First-principles data

With rVV10, we obtain for C2H8N6NiS2 in P21/c (at 2 GPa) a mean atomic volume of 9 Å³/atom. Experiment gives C2H8N6NiS2 (P21/c) at ambient pressure a volume of 10.35 Å³/atom (293 K, diffraction).
With DFT-HSE06, we obtain for V2Au in C2/m, No. 12 a mean atomic volume of 15 Å³/atom.
Calculations on BaCoGa6 in P4/mmm, No. 123 (external pressure of 10 GPa) with DFT-r2SCAN yield a mean atomic volume of 17 Å³/atom.
Calculations on Zr3Se in Cmcm, No. 63 (under uniaxial strain of +4.5% in the [010] direction) with DFT-r2SCAN yield a mean atomic volume of 21 Å³/atom.
Calculations on PtPdSi2 in P2_1/m, No. 11 with optB88-vdW yield a mean atomic volume of 16 Å³/atom.
With rVV10, we obtain for C2N4O4Te3 in C2/c, No. 15 a mean atomic volume of 17 Å³/atom.
With DFT-r2SCAN, we obtain for MgNiSn2O6 in R3, No. 146 (ferromagnetic configuration) a mean atomic volume of 11 Å³/atom.
With MACE-MPA-0 (machine-learned potential), we obtain for LiZn2GaO4 in I-42m a mean atomic volume of 12 Å³/atom.